Computed values

| crystal | symmetry | theory | mean atomic volume [Å³ per atom] | experimental value |
|---|---|---|---|---|
| VMoNi4 | C2/m | GGA-PBE | 12 | - |
| zinc-blende GaP | F-43m, No. 216 | GGA-PBEsol | 20 | volume 20.24 Å³/atom (diffraction) |
| vacancy-ordered double perovskite Cl6Rb2Ti | - | GGA-PBEsol | 27 | volume 27.13 Å³/atom (diffraction) |
| Ag3Cd | P63/mmc, No. 194 | PET-OMat-S (machine-learned potential) | 19 | - |
| AsCaTe3 | R-3, No. 148 | r²SCAN+D4 | 35 | - |
| ordered GeS1.5Se0.5 | P1, No. 1 | LDA | 23 | - |
| MgNaSb | Cmc21, No. 36 | MACE-MPA-0 (machine-learned potential) | 33 | MgNaSb (P4/nmm): volume 27.57 Å³/atom (diffraction) |
| ordered In0.75Al0.25P | Cm, No. 8 | MACE-MPA-0 (machine-learned potential) | 25 | - |
| Ge2Sn | C2/m, No. 12 | PET-OMat-S (machine-learned potential) | 28 | - |
| white tin (Sn) | - | GGA-PBEsol | 27 | volume 27.05 Å³/atom (diffraction) |
| AlGeNa | P4/nmm, No. 129 | GGA-PBE | 22 | volume 21.46 Å³/atom (diffraction) |
| diamond (C) | - | SevenNet-0 (machine-learned potential) | 6 | volume 5.67 Å³/atom (313 K, diffraction) |